Calculated properties

HSE06 predicts that ordered Mg0.4Hg0.2Zn0.4Se (I-4m2) has a computed least direct gap of 1.92 eV and a computed band gap with spin-orbit coupling of 1.80 eV.
HSE06 predicts that the sodium indium sulfide NaInS2 (R-3m) has a computed least direct gap of 3.02 eV and a computed band gap with spin-orbit coupling of 2.80 eV. In experiments on it, the band gap is 2.3 eV.
r2SCAN gives the lithium magnesium gallium oxide Li2Mg3Ga8O16 (Pm) (no spin) a computed least direct gap of 3.26 eV.
HSE06 predicts that Br2K2ORb2 (I4/mmm) has a computed least direct gap of 2.14 eV.
r²SCANh gives the lithium thallium niobium oxide Li3TlNb8O22 (P1) a computed least direct gap of 3.23 eV, a computed band gap with spin-orbit coupling of 3.17 eV, a density of 5.28 g/cm³ and an energy above competing phases of 37 meV/atom.
r2SCAN predicts that B2O5SrZn (C2) has a computed least direct gap of 4.73 eV.
HSE06 predicts that F2Gd2OSe (P63/m) has a computed least direct gap of 3.77 eV and a computed band gap with spin-orbit coupling of 3.54 eV.
HSE06 gives CdIn2S4 (Fd-3m) a computed least direct gap of 2.43 eV and a computed band gap with spin-orbit coupling of 2.29 eV. In the lab, CdIn2S4 (Fd-3m) shows a smallest direct gap of 2.47 eV (300 K, photovoltaic effect) and a band gap of 2.3 eV (thiospinel, powder, UV-vis/NIR diffuse reflectance).
HSE06 gives the barium hafnium oxide Ba2HfO4 (Pbam) a computed least direct gap of 4.47 eV.
r²SCAN+rVV10 gives Sc2Se3 (scandium(III) selenide) (Fddd) (no spin) a computed least direct gap of 0.90 eV. In experiments on Sc2Se3 (Fddd), the band gap is 2.13 eV.
HSE06 predicts that the lanthanum indium telluride La3InTe6 (Cmc21) has a computed least direct gap of 1.74 eV and a computed band gap with spin-orbit coupling of 1.40 eV.
r²SCANh gives ordered Mg0.25Cd0.5Zn0.25Se (I-4) a computed least direct gap of 2.29 eV, a density of 4.94 g/cm³ and an energy above competing phases of 8 meV/atom.
HSE06 gives V5S8 (pentavanadium octasulfide) (C2/m) a computed least direct gap of 1.10 eV.
HSE06 predicts that LaAsTe (Pnma) has a computed least direct gap of 0.46 eV and a computed band gap with spin-orbit coupling of 0.39 eV.
HSE06 gives the copper magnesium indium selenide CuMg2InSe4 (Cm) a computed least direct gap of 1.03 eV and a computed band gap with spin-orbit coupling of 1.01 eV.
HSE06 predicts that ScNbO4 (C2/c) has a computed least direct gap of 5.14 eV, a computed band gap with spin-orbit coupling of 4.99 eV, a density of 5.11 g/cm³ and an energy above competing phases of 41 meV/atom. Experimentally, ScNbO4 (P2/c) has an optical gap of 4.8 eV (from a fit with excitons, not a Tauc plot, at room temperature, by diffuse reflectance, on a powder). Experimentally, ScNbO4 (monoclinic wolframite-type, P2/c) has a band gap of 4.8 eV (powder, UV-vis diffuse reflectance).
HSE06+D3 gives the holmium bismuth telluride HoBiTe3 (R3m) (remark: 4f levels left out) a computed least direct gap of 1.27 eV.
HSE06 predicts that α-mercury sulfide has a computed least direct gap of 2.40 eV. In the lab, it shows a band gap of 2.1 eV (red form).
HSE06 gives CaNb2O6 (Pm-3) a computed least direct gap of 3.24 eV, a computed band gap with spin-orbit coupling of 3.20 eV, a density of 4.56 g/cm³ and an energy above competing phases of 104 meV/atom. Measurements on CaNb2O6 (Pbcn) find a density of 4.76 g/cm³ (from XRD lattice parameters).
HSE06 predicts that cation-ordered rock-salt lithium orthoniobate has a computed least direct gap of 5.51 eV.
HSE06 predicts that Te3SeO8 (P-1) has a computed least direct gap of 3.98 eV.
HSE06 predicts that the beryllium lead phosphide BePbP2 (I-42d) has a computed least direct gap of 0.91 eV and a computed band gap with spin-orbit coupling of 0.69 eV.
HSE06 gives BBeLiO3 (P21/c) a computed least direct gap of 8.34 eV.
HSE06 gives CuZn2InSe4 (I-42m) a computed least direct gap of 1.43 eV, a computed band gap with spin-orbit coupling of 1.34 eV, a density of 5.40 g/cm³ and an energy above competing phases of 4 meV/atom.